Simulation summary

## ordered W0.5Mo0.5S0.25Te1.75, 2D sheet, +0.75% biaxial strain in its plane
LDA results
remark: doubtful
work function: 4.7 eV

## ordered Si0.5Ge0.5 [P-3m1, no. 164], -4.5% uniaxial strain along [0001]
GGA-PBE results
remark: doubtful: so small a gap may close between the k-points
calculated band gap: 0.0 eV
experimental value: Si0.5Ge0.5 (alloy, amorphous): optical gap = 1.45 eV (film, hydrogenated a-Si,Ge:H, about 50 at.% Ge, glow discharge, Tauc plot)

## ordered MoS1.5Se0.5 [P3m1, no. 156], +3.6% uniaxial strain along [11-20]
PBE+D3(BJ) results
energy relative to the unstrained cell: 13.08 meV/atom
uniaxial stress, positive in tension: 6.390 GPa

## GaB3N2P2 [P3m1]
GGA-PBEsol results
mean electron mass: 0.34 electron masses

## α-tellurium(IV) oxide [P4_12_12, no. 92]
HSE06@PBE results
calculated smallest direct gap: 4.169 eV
experimental value: smallest direct gap = 3.79 eV (alpha-TeO2 (paratellurite), powder, diffuse reflectance spectroscopy)

## ordered Al0.75In0.25 [I4/mmm, no. 139]
r²SCAN results
density of states at the Fermi level: 0.424 states/eV per atom
mean Fermi velocity: 14.85 10⁵ m/s

## calcite (calcium carbonate), +2.25% shear strain between [1-100] and [0001]
LAK results
remark: doubtful
hole mass (harmonic mean over directions): 2.648 m_e

## Rh2O3(II)-type diindium trioxide
revPBE+D3(BJ) results
calculated band gap: 1.0 eV
experimental value: In2O3 (bixbyite): optical gap = 3.7 eV (onset of strong direct absorption, not the fundamental gap, optical absorption)

## Bi2Al2Li3 [C2/m, no. 12], +1% biaxial strain in the (010) plane
GGA-PBEsol results
volume: 23 Å³ per atom

## Nb4C3N [Fmm2, no. 42]
rev-vdW-DF2 results
calculated band gap: 0.0 eV

## NbTa2N3 [P-6m2, no. 187]
LAK results
remark: doubtful: the pseudopotential, basis or grid may have caused an error
volume: 11 Å³ per atom

## Zn3SSe2 [P3m1, no. 156], +0.5% uniaxial strain along [1-100]
PBE+D3(BJ) results
hole mass (harmonic mean over directions): 0.276 m_e

## ordered In0.75Ga0.25Se0.5S0.5 [P3m1, no. 156], -1.5% biaxial strain in the (0001) plane
PBE+D3(BJ) results
calculated band gap: 0.9 eV

## SbCo2GaO6 [R3, no. 146]
PBE+U results
largest spin moment on one atom: 2.700 μB

## Mn2SnSi [P-6m2]
GGA-PBEsol results
remark: doubtful
density of states within about 0.4 eV of the Fermi level: 0.683 states/eV per atom
spin polarisation near the Fermi level: 15.05 %

## AlGa2As2Sb [Imm2, no. 44], +2.25% uniaxial strain along [100], other dimensions held
r²SCAN results
mean distance to the nearest neighbour: 2.522 Å
shortest distance from Sb to its first shell of neighbours: 2.632 Å
longest distance from Sb to its first shell of neighbours: 2.634 Å